DFT results

Within DFT-HSE06, the neutral Sr_i defect in Sr2CaAg2Al7 (C2/m) (36-site supercell, all Δμ = 0 relative to the elemental phases) (remark: doubtful: it includes the strain energy of another functional's geometry) is found to have a ΔEf of 3.02 eV.

Within OFR2, the In_Al defect in B2 cobalt monoaluminide (substitution level 1/16) is found to have a density of electronic states g(E) within roughly 0.4 eV on either side of the Fermi level of 0.513 states/eV per atom.

Ba3SrNi2Bi2O12 (P-4m2) was studied in vdW-DF2 (remark: doubtful: it includes the strain energy of another functional's geometry), where its enthalpy of formation equals -1.90 eV per atom.

The Lu_V defect in m-lanthanum orthovanadate (substitution level 1/4) was studied in DFT-HSE06, where its theoretical maximum bandgap in the neighbourhood of the Fermi energy equals 2.514 eV, its theoretical energy gap between occupied and unoccupied states equals 2.514 eV, its net magnetic moment of the simulation cell (spin only) equals 2 Bohr magnetons and its highest spin magnetic moment among all atomic sites equals 0.939 Bohr magnetons. Measurements on undoped LaVO4 (monoclinic monazite, P21/c) find a band gap of 3.5 eV (powder).

The (11-20) surface of Ti4C3Bi (R-3m) (film 6.3 angstroms in thickness) was studied in DFT (LDA), where its theoretical band gap equals 0.00 eV.

Within DFT (LDA), Ca2HfZr3Ir4 (C222) is found to have a mean atomic volume of 21.2 Å3/atom.

Within BLYP, the (1 1 0) surface of K3CrH6 (Fm-3m) (film 8.9 angstroms in thickness) is found to have an electron affinity of 1.43 eV.

Within MACE-MPA-0 (machine-learned potential), the (10-10) surface of Sc3PtGa2Al3 (P-62m) (5.8 Å film) is found to have a surface energy σ of 1.42 J m-2.

Ga5Al3TeSe7 (P3m1) was studied in r2SCAN+D3(BJ)-ATM, where its theoretical maximum bandgap in the neighbourhood of the Fermi energy equals 0.860 eV and its theoretical energy gap between occupied and unoccupied states equals 0.860 eV.

Within GFN1-xTB (tight binding), Pt4SeS3 (Pm-3m) is found to have a mean atomic volume of 17.4 Å3/atom.

Within DFT (LDA), a neutral N vacancy (next to 1 Mo, 4 Ti and 1 Zr) in Zr2Ti4MoN7 (P-1) (42-atom cell, from the pure elements) (remark: doubtful: it includes the strain energy of another functional's geometry) is found to have a ΔEf of 3.33 eV.

Within SevenNet-l3i5 (machine-learned potential), the neutral v_Se defect in La2AsSe (I41/amd) (32-site supercell, all Δμ = 0 relative to the elemental phases) is found to have a ΔEf of 4.43 eV.

HgPbO3 (R-3) was studied in MACE-MPA-0 (machine-learned potential) (remark: without LO-TO splitting), where its maximum zone-center phonon frequency (no LO-TO splitting) equals 500 cm⁻¹.

Within DFT-r2SCAN, BaPd2Al9 (P6/mmm) is found to have an a of 8.136 angstrom and a length of lattice vector c of 4.071 angstrom.

Within MN12-L, Rh4NiSi2 (R-3m) is found to have a density of electronic states g(E) within roughly 0.4 eV on either side of the Fermi level of 0.634 states/eV per atom.

Within DFT (LDA), the P_S defect in TiSn3S4Te4 (C2/m) (substitution level 1/12) (remark: doubtful: it includes the strain energy of another functional's geometry) is found to have a ΔE_sub of 1.85 eV.

Hf2WCr3 (R-3m) was studied in MACE-MPA-0 (machine-learned potential), where its elastic tensor component C44 equals 78.43 GPa and its Poisson's ratio from the Hill-averaged bulk and shear moduli equals 0.337.

A neutral F interstitial in FrPbCO3F (P-6m2) (28-atom cell) was studied in DFT-HSE06 (remark: doubtful: the k-mesh, or the interpolation on it, may be too coarse), where its theoretical maximum bandgap in the neighbourhood of the Fermi energy equals 4.615 eV.

The (1 0 0) surface of SrMoNiP2 (I-4m2) (film 3.9 angstroms in thickness) was studied in HISS, where its net magnetic moment μ equals 0.40 μB/atom.

NdScGe (I4/mmm) was studied in DFT-PBEsol, where its a equals 4.245 angstrom, its length of lattice vector c equals 15.83 angstrom, its density ρ equals 6.097 g/cm³, its average nearest-neighbor distance equals 2.957 angstrom and its minimum nearest-neighbour distance equals 2.867 angstrom. In the lab, it shows a = 4.312, c = 15.813 Å (single crystal, single-crystal X-ray diffraction).

wolframite-type ferrous molybdate was studied in SCAN+rVV10, where its net magnetic moment μ equals 0.67 μB/atom.

Pt substituting for Ni in MoNiCu2 (P4mm) (1 in 8) was studied in DFT-PBEsol, where its density of electronic states g(E) within roughly 0.4 eV on either side of the Fermi level equals 0.663 states/eV per atom.

Within DFT-PBEsol, the neutral Cd_i defect in Lu4PtCd (F-43m) (24-atom simulation cell) (remark: doubtful: the moment doesn't fit the electron count, so bands are partly filled on this k-mesh) is found to have a theoretical energy gap between occupied and unoccupied states of 0.000 eV.

Within DFT-PBEsol, the (1 0 0) surface of Au2Cu13 (P-1) (film 10.7 angstroms in thickness) is found to have a WF of 4.59 eV.